First-principles data

Calculations on Nb6GaCo [Pm-3] with PBEsol yield a volume of 16.2 Å³/atom.
Calculations on MgSn2ZnTe4 [Pmm2] with PET-OMAD-S (machine-learned potential) yield a volume of 34.2 Å³/atom.
Calculations on Ta₂NbGe₃C₆ [#156] with MACE-MPA-0 (machine-learned potential) yield a volume of 13.0 Å³/atom.
With LDA, we obtain for CBr4 [I-42m] (at 2 GPa) a volume of 23.5 Å³/atom. When CBr4 (C2/c) at ambient pressure is measured, the volume is 31.88 Å³/atom (diffraction).